DFT results

## KV2Cl6 (space group P-31m)
r²SCAN results
unit-cell parameter a: 6.267 Å
unit-cell edge length c: 7.046 Å
mass density: 2.450 g/cm³
mean NN distance: 2.509 Å
mean Cl–neighbor distance (2 nearest neighbors): 2.433 Å

## Ge5Si3C6 (space group Cm)
r²SCAN results
unit-cell parameter a: 23.69 Å
lattice parameter b: 3.258 Å
unit-cell edge length c: 4.741 Å

## Mg$_{16}$O$_{4}$AsS$_{11}$ (space group Cm, No. 8)
HSE06 results
unit-cell parameter a: 12.30 Å
lattice parameter b: 15.40 Å
unit-cell edge length c: 9.014 Å

## KInBr3 (space group P-3), Si substituting for In (site 2 of 2), 1 in 8
r²SCAN results
unit-cell parameter a: 8.566 Å
unit-cell edge length c: 10.94 Å
average nearest-neighbor distance at the 4-coordinate dopant site: 2.522 Å
volumetric strain based on volume per atom: -0.023 %

## In$_{2}$CaTe$_{4}$ (space group Cccm, No. 66)
r²SCAN results
unit-cell parameter a: 7.215 Å
lattice parameter b: 11.62 Å
unit-cell edge length c: 11.65 Å

## ordered Zr$_{0.5}$Ti$_{0.5}$SiO$_{4}$ (space group Cm, No. 8), Hf replacing Ti (Hf$_{Ti}$), 1 in 4
r²SCAN results
unit-cell parameter a: 12.03 Å
lattice parameter b: 3.655 Å
unit-cell edge length c: 6.902 Å
average nearest-neighbor distance at the 5-coordinate dopant site: 2.053 Å
volumetric strain based on volume per atom: 1.326 %

## ordered Hf$_{0.5}$Zr$_{0.25}$Ti$_{0.25}$S$_{2}$ (space group P3m1, No. 156)
r²SCAN+D3(BJ) results
unit-cell parameter a: 3.592 Å
unit-cell edge length c: 23.27 Å

## ordered W$_{0.5}$Mo$_{0.5}$STe, freestanding sheet
HSE06 results
unit-cell parameter a: 3.332 Å
lattice parameter b: 5.773 Å
geometric thickness (center to center of the outermost atoms): 3.353 Å

## Cr$_{2}$La$_{2}$C$_{3}$ (space group C2/m, No. 12)
r²SCAN results
unit-cell parameter a: 10.34 Å
lattice parameter b: 3.587 Å
unit-cell edge length c: 5.913 Å

## MnBi$_{2}$Pd$_{3}$O$_{8}$ (space group P$\bar{1}$, No. 2), Cd replacing Bi (Cd$_{Bi}$), 1 in 4
r²SCAN results
unit-cell parameter a: 5.498 Å
lattice parameter b: 5.911 Å
unit-cell edge length c: 6.483 Å
average nearest-neighbor distance at the 7-coordinate dopant site: 2.455 Å
volumetric strain based on volume per atom: -2.583 %

## ilmenite-type MnNaCl$_{3}$
GGA-PBEsol results
unit-cell parameter a: 6.520 Å
unit-cell edge length c: 18.50 Å
experimental value: a = 6.591, c = 18.627 Å (ilmenite type, single crystal, single-crystal X-ray diffraction)

## Pt$_{2}$Nb (space group Immm, No. 71)
r²SCAN results
unit-cell parameter a: 2.806 Å
lattice parameter b: 3.970 Å
unit-cell edge length c: 8.519 Å
experimental value: a = 2.801, b = 3.951, c = 8.459 Å (diffraction, on the paper's own axes)